Computed values

Compound; Symmetry; System; Theory; Remark; Result; measured
Hf2Se3; P21/m; (010) slab, 11.0 Å film; HSE06; -; electron affinity 4.11 eV; -
InSbSe2; R-3m; -; PBEsol; -; volume 26.1 Å³/atom; -
Ta3Nb2W5; P2/m; -; vdW-DF-C09; doubtful: it includes the strain energy of another functional's geometry; formation energy -0.07 eV/atom; -
Zn3Al; I4/mmm; point defect In_Al, 1 in 8; SevenNet-l3i5 (machine-learned potential); -; substitution energy 0.48 eV; -
Mg2CuAl; P4mm; -; EAM (force field); -; "elastic constant C44 24.03 GPa; Poisson's ratio (Hill average) 0.351; longitudinal speed of sound in a polycrystal 5.252 km/s; transverse speed of sound in a polycrystal 2.519 km/s; elastic Debye temperature 319.7 K"; -
FeB; Cmcm; -; HISS; doubtful; volume 8.8 Å³/atom; FeB (Pnma): volume = 8.23 Å³/atom (300 K, diffraction)
Y3In4; R-3; point defect V_In (q = 0) (8-fold site), 28-atom cell, Y-rich; HSE06; doubtful: it includes the strain energy of another functional's geometry; formation energy 0.25 eV; -
TiPd4Ni3Ge4; P-42m; (001) slab, 19.2 Å film; HSE06; -; theoretical band gap 0.00 eV; -
ScCu4P2; R-3m; (11-20) slab, 9.8 Å film; r2SCAN+rVV10; -; density of states within about 0.2 eV of the Fermi level 0.277 states/eV per atom; -
TiPdTe4; P-3m1; Pt substituting for Pd, 1 in 4; r²SCAN; -; density of states within about 0.4 eV of the Fermi level 0.560 states/eV per atom; -
GaSeS; P1; point defect V_Se (q = 0) (2-fold site), 36-atom cell; r²SCAN; -; "mean outward shift of the defect site's first shell of neighbours -0.485 Å; largest shift of a host atom 0.868 Å"; -
MoCo5Pt6; Immm; (001) slab, 5.7 Å film; r²SCAN; doubtful: it includes the strain energy of another functional's geometry; surface energy 2.22 J/m2; -
Ac2PH2Br; P-3m1; -; r²SCAN; -; "theoretical widest gap near the Fermi level 1.957 eV; theoretical gap between filled and empty levels 1.957 eV"; -
ScInAl; P-6m2; -; r²SCAN; -; density of states within about 0.4 eV of the Fermi level 0.410 states/eV per atom; -
ordered HfTa0.5Nb0.5C2; I4/mmm; point defect Cl_C (next to 4 Hf, 1 Nb and 1 Ta), 1 in 16; TM; -; substitution energy 2.01 eV; -
SrRhGa; P4/nmm; (101) slab, 7.5 Å film; PBEsol; -; surface energy 1.02 J/m2; -
Ni5Al; P-62m; (10-10) slab, 7.4 Å film; PBEsol; -; surface energy 2.79 J/m2; -
Hf3Ir2RhAl3; P-62m; (10-10) slab, 6.2 Å film; MACE-MPA-0 (machine-learned potential); -; surface energy 1.99 J/m2; -
MgAg3Ga3; R-3; (10-11) slab, 12.2 Å film; r²SCAN; -; "mean distance to the nearest neighbour 2.596 Å; distance between the film's outermost nuclei 11.04 Å; shortest distance between two atoms 2.549 Å"; -
TiSnPt2S8; P3m1; As substituting for S (site 5 of 8), 1 in 32; r2SCAN+rVV10; -; theoretical gap between filled and empty levels 0.000 eV; -
Zr2SnPtSe8; P3m1; point defect As_Se (site 3 of 8), 1 in 32; r2SCAN+D3(BJ); -; theoretical gap between filled and empty levels 0.000 eV; -
SrCO3; P21/m; (010) slab, 10.1 Å film; TPSS; doubtful: it includes the strain energy of another functional's geometry; surface energy 0.61 J/m2; -
CaAg2Ga2; P4/nmm; -; PBEsol; -; lowest optical phonon at the zone centre (negative if imaginary) 46.92 cm⁻¹; -
ZrTi2Sn2S10; C2/m; isolated sheet, 2 layers; HSE06+D3(BJ); -; "theoretical smallest direct gap 1.742 eV; hole mass (harmonic mean over directions) 0.439 m_e"; -